- BaTiP$_{2}$S$_{8}$ [P$\bar{3}$], +4.5% biaxial strain in the (0001) plane: DFT-PBEsol lowest optical phonon at the zone centre (negative if imaginary) 41.28 cm⁻¹
- anti-ReO3 tricopper nitride: hybrid DFT (HSE06) lattice constant a 3.818 Å, density 6.106 g/cm³, mean distance to the nearest neighbour 1.909 Å, mean distance from N to its 6 nearest neighbours 1.909 Å [lab value: a = 3.807 Å (ReO3 type), density = 5.84 g/cm³ (298 K)]
- Sc$_{2}$HfAg [P4/mmm]: DFT (r2SCAN) resistivity at 300 K 40.5 μΩ cm
- Hg$_{2}$SeTe [I$\bar{4}$2d]: DFT (r2SCAN) (remark: without LO-TO splitting) highest zone-center phonon 162 cm-1
- molybdic anhydride-II, +1.5% uniaxial strain along [001]: r2SCAN+rVV10 lattice constant a 3.900 Å, lattice constant b 3.671 Å, lattice constant c 7.182 Å, density 4.782 g/cm³, mean distance to the nearest neighbour 1.755 Å, shortest distance from O to its first shell of neighbours 1.669 Å [lab value: MoO3 (P21/m): a = 3.954, b = 3.687, c = 7.095 Å (on the paper's own axes); unstrained MoO3 (orthorhombic, Pnma): density = 4.6 g/cm³]
- Ti6PdSn2 [P-62m]: HSEsol volume 17.3 Å³/atom
- TiVN [P4/nmm]: MACE-MPA-0 (machine-learned potential) bulk modulus 212 GPa
- PtSn2 [I4/mcm]: hybrid DFT (HSE06) theoretical band gap 0.00 eV